Simulation summary

[PET-OMat-S (machine-learned potential)] Fe9 Ga2 Ge1 (I4/mmm, #139): G_H = 44.97 GPa, Hill-averaged Young's modulus = 119.1 GPa, elastic stiffness constant C11 = 237.1 GPa, elastic stiffness constant C12 = -6.39 GPa, elastic stiffness constant C13 = 109.0 GPa, elastic stiffness constant C33 = 121.9 GPa
[DFT (PBEsol)] ZnGeN2 (zinc germanium nitride) (P2_1/c, #14): shortest Zn nearest-neighbor distance = 1.976 Å
[DFT (PBEsol)] Fe3 Mn1 Ni1 Pt1 (P4mm, #99), (001) in-plane biaxial strain of -2.25% (remark: doubtful): volume = 11.3 Å3/atom
[PET-MAD-S 1.6 (machine-learned potential)] paraelectric LiNbO3 (R-3c): volume = 10.6 Å3/atom; vs measured: volume = 10.29 Å³/atom (diffraction)
[WC] C14 TaMn2, (0001) biaxial strain, ε_∥ = +1.6%, ε_⊥ = 0: calculated bandgap energy = 0.00 eV
[DFT (PBEsol)] In2AlP2Sb (Imm2), -3% biaxial strain in the (001) plane: first-shell Al bond distance (max.) = 2.600 Å, ε_⊥ (normal to the (001) plane) = 3.196 %
[SCAN] LaScO3 (lanthanum scandate) (P3m1, #156): CBM effective mass = 1.72 m_e
[DFT (PBE)] AgIn2 (R3m): volume = 23.9 Å3/atom; vs measured: AgIn2 (I4/mcm): volume = 22.17 Å³/atom (diffraction)
[DFT (PBE)] La2GaAlO6 (P4/mmm): calculated bandgap energy = 3.51 eV
[DFT (PBEsol)] Al2 Ni1 (I4/mmm, #139), (001) in-plane biaxial strain of +0.5%: ε_⊥ (normal to the (001) plane) = -0.528 %
[PBE+D3(BJ)] Mo3 Re1 S8 (Pmm2, #25), +1.5% strain applied along the [010] axis: unit cell dimension a = 3.132 Å, cell length b = 12.22 Å, unit-cell edge length c = 5.448 Å, density = 5.817 g/cm^3, mean nearest-neighbour distance = 2.394 Å, minimum first-shell coordination distance d_min of Mo = 2.398 Å
[MACE-MPA-0 (machine-learned potential)] Nb1 O8 Zr3 (P-4m2, #115): lowest optical-branch frequency at the BZ center (negative for an imaginary mode) = -65.91 cm^-1
[WC] anatase TiO2 (I41/amd), at 9 GPa: CBM effective mass = 0.51 m_e; vs measured: TiO2 (anatase, I41/amd) at ambient pressure: electron mass = 1 m_e (single crystal)
[MEAM (force field)] Fe1 Mn1 Ni6 (P4/mmm, #123), uniaxial strain ∥ [001]: +3%, transverse dimensions constant: elastic strain energy = 7.551 meV per atom, σ_uniaxial (tensile > 0) = 6.962 GPa
[r2SCAN meta-GGA] Li1 Mn1 O4 Rh1 (Imma, #74), -2% strain applied along the [100] axis: net spin moment = 0.43 μB per atom
[DFT (PBE)] C4 Nb3 Ta1 (C2/m, #12), at 1.5 GPa: volume = 11.3 Å3/atom